First-principles data

crystal	symmetry	system	expt.	functional	calculated band gap [eV]
(001) ZrGe3 surface	Cmcm, no. 63	7.6 Å film	-	HISS	0.0
(11-20) silver gallium ditelluride surface	R3m, no. 160	4.4 Å film	bulk AgGaTe2 (I-42d): band gap = 1.32 eV	HISS+SOC	2.7